First-principles data

Calculations on indium gallium arsenide (In5GaAs6) (Cm) (+3.6% biaxial strain in the (001) plane) with DFT (r2SCAN) yield a cell volume per atom of 29.0 Å^3/atom.
Calculations on a nanosheet of ZrSnS2Se2 (-2% uniaxial strain along a shortest lattice vector) with DFT (PBEsol) (remark: doubtful) yield a strain-induced change in total energy of 3.724 meV per atom.
Calculations on α-LiSiNO (-1.2% uniaxial strain along [010]) with DFT (PBE) yield a unit-cell parameter a of 5.246 Å, a unit-cell parameter b of 6.334 Å, a lattice parameter c of 4.797 Å, a volumetric mass density of 2.710 g/cc, an average nearest-neighbor distance of 1.722 Å and a shortest center-to-vertex distance in the N coordination polyhedron of 1.764 Å. When LiSiNO (Pca21) is measured, a = 5.199, b = 6.389, c = 4.74 Å (on the paper's own axes).
With DFT (PBEsol), we obtain for ZnSnO3 (zinc tin trioxide) (Cm) (remark: doubtful) a unit-cell parameter a of 12.83 Å, a lattice parameter c of 5.783 Å, an average nearest-neighbor distance of 1.989 Å and a shortest interatomic distance involving Sn of 1.959 Å.
With DFT (LDA), we obtain for Sb2Te3 (diantimony tritelluride) (R-3m) (+2% biaxial strain in the (0001) plane) a lowest ω_opt(Γ) (< 0 if imaginary) of 54.99 cm⁻¹.
Calculations on InBC (P-6m2) with DFT (LDA) (remark: doubtful) yield a mean density of states in a window of roughly ±0.2 eV centred on EF of 0.274 states/eV per atom.
Calculations on strontium barium hafnium oxide (SrBaHf2O6) (P4/mmm) (-0.8% biaxial strain in the (110) plane) with DFT (PBE) (remark: without LO-TO splitting) yield a highest Γ-point phonon frequency of 778 cm⁻¹.
Calculations on a nanosheet of hafnium titanium tin sulfide (Hf2TiSnS8) (+1.5% uniaxial strain in its plane, at right angles to a shortest lattice vector, other dimensions held) with DFT (PBE) yield an E_vac − E_CBM of 5.68 eV.